formula	symmetry	case	functional	remark	result	experiment
orthorhombic VScSi2	Pmc21	+3% axial strain in the [001] direction	r2SCAN meta-GGA	-	near-Fermi-level density of states (DOS, window half-width ≈ 0.2 eV) 0.342 states/eV per atom	-
hexagonal MoWP2Br2	P-6m2	P = 1.5 GPa	rev-vdW-DF2	-	near-Fermi-level density of states (DOS, window half-width ≈ 0.2 eV) 0.944 states/eV per atom	-
hexagonal MoTaS4	P-6m2	+3% (0001) biaxial strain, out-of-plane dimension fixed	DFT (PBE)	-	near-Fermi-level density of states (DOS, window half-width ≈ 0.2 eV) 0.410 states/eV per atom	-
monoclinic TiWTaN3	Cm	+1% axial strain in the [010] direction	DFT (PBE)	doubtful	near-Fermi-level density of states (DOS, window half-width ≈ 0.2 eV) 0.097 states/eV per atom	-
cubic NbC	-	-	r2SCAN meta-GGA	-	near-Fermi-level density of states (DOS, window half-width ≈ 0.2 eV) 0.354 states/eV per atom; Fermi velocity averaged over the Fermi surface 8.446 10⁵ m/s	-
tetragonal Al3RhRu4Ti2	P4mm	-	DFT-LDA	-	near-Fermi-level density of states (DOS, window half-width ≈ 0.2 eV) 0.475 states/eV per atom	-
trigonal In2Au	P-3m1	in the CuIn2 lattice	DFT (PBE)	-	near-Fermi-level density of states (DOS, window half-width ≈ 0.2 eV) 0.321 states/eV per atom; Fermi velocity averaged over the Fermi surface 11.12 10⁵ m/s	-
C15 Fe2Zr	-	-	DFT (PBEsol)	doubtful	near-Fermi-level density of states (DOS, window half-width ≈ 0.2 eV) 0.880 states/eV per atom	-
B2 MgSc	Pm-3m	+1.6% uniaxial strain along [110]	DFT (PBE)	-	near-Fermi-level density of states (DOS, window half-width ≈ 0.2 eV) 1.248 states/eV per atom; Fermi velocity averaged over the Fermi surface 3.126 10⁵ m/s; ΔE vs. the undeformed cell 1.192 meV/atom; uniaxial stress (+ tensile, − compressive) 1.159 GPa	-
hexagonal GeS	P63/mmc	-	rev-vdW-DF2	-	near-Fermi-level density of states (DOS, window half-width ≈ 0.2 eV) 0.127 states/eV per atom; E − E(Cmcm) 97.48 meV/atom	-
ordered HfTe1.5S1.5	-	freestanding sheet, biaxial strain ε_∥ = +2%	DFT-LDA	-	near-Fermi-level density of states (DOS, window half-width ≈ 0.2 eV) 0.215 states/eV per atom	-
hexagonal Zn3LaSi2	P6/mmm	-	DFT-LDA	-	near-Fermi-level density of states (DOS, window half-width ≈ 0.2 eV) 0.454 states/eV per atom	-
tetragonal Pt3Ir3Ta2B2	P4mm	in the Hf2Ir3Pt3B2 lattice	DFT (PBEsol)	-	near-Fermi-level density of states (DOS, window half-width ≈ 0.2 eV) 0.398 states/eV per atom	-
rhombohedral FeCu3Si4	R3	-	DFT-LDA	-	near-Fermi-level density of states (DOS, window half-width ≈ 0.2 eV) 0.452 states/eV per atom	-
NbWS2Te2	-	sheet, -1% biaxial strain in its plane	DFT (PBEsol)	-	near-Fermi-level density of states (DOS, window half-width ≈ 0.2 eV) 0.832 states/eV per atom	-
rhombohedral TiSnC2	R-3m	P = 3 GPa	DFT (PBEsol)	-	near-Fermi-level density of states (DOS, window half-width ≈ 0.2 eV) 0.209 states/eV per atom; Fermi velocity averaged over the Fermi surface 5.166 10⁵ m/s	-
tetragonal WGe2	I4/mmm	-1.5% axial strain in the [001] direction	r2SCAN meta-GGA	-	near-Fermi-level density of states (DOS, window half-width ≈ 0.2 eV) 0.180 states/eV per atom; Fermi velocity averaged over the Fermi surface 4.769 10⁵ m/s	-
Ti2CuAl	Pmmm	-	SCAN	-	near-Fermi-level density of states (DOS, window half-width ≈ 0.2 eV) 0.827 states/eV per atom; Fermi velocity averaged over the Fermi surface 3.621 10⁵ m/s	-
LaIn2Sn	P4/mmm	-	TPSS	doubtful: the k-mesh, or the interpolation on it, may be too coarse	near-Fermi-level density of states (DOS, window half-width ≈ 0.2 eV) 0.640 states/eV per atom; Fermi velocity averaged over the Fermi surface 4.927 10⁵ m/s	-
cubic Ni3Ti	Pm-3m	in the TiPt3 lattice	DFT (PBEsol)	-	near-Fermi-level density of states (DOS, window half-width ≈ 0.2 eV) 1.194 states/eV per atom; Fermi velocity averaged over the Fermi surface 1.050 10⁵ m/s; Voigt–Reuss–Hill shear modulus 42.89 GPa; VRH Young's modulus 95.82 GPa; elastic modulus C11 93.66 GPa; elastic modulus C12 15.75 GPa	-
face-centered cubic Co	-	-	DFT-LDA	-	near-Fermi-level density of states (DOS, window half-width ≈ 0.2 eV) 1.220 states/eV per atom; Fermi velocity averaged over the Fermi surface 3.564 10⁵ m/s; degree of spin polarisation around E_F -73.71 %; largest local magnetic moment (spin contribution) 1.657 μ_B	Co (cubic close-packed (fcc), nanocrystalline, Fm-3m): ordered moment 1.8 μB (film, 21.6 nm, for Co, 300 K, SQUID magnetometry)
orthorhombic NaPAsI	Pmm2	in the AgPAsI lattice	PBEsol+SOC	-	near-Fermi-level density of states (DOS, window half-width ≈ 0.2 eV) 0.291 states/eV per atom; Fermi velocity averaged over the Fermi surface 7.259 10⁵ m/s	-
monoclinic Ni3PtSiGe3	Pm	-	DFT (PBEsol)	-	near-Fermi-level density of states (DOS, window half-width ≈ 0.2 eV) 0.327 states/eV per atom	-
Cu2SiP2	Pmmm	-	r2SCAN meta-GGA	-	near-Fermi-level density of states (DOS, window half-width ≈ 0.2 eV) 0.370 states/eV per atom	-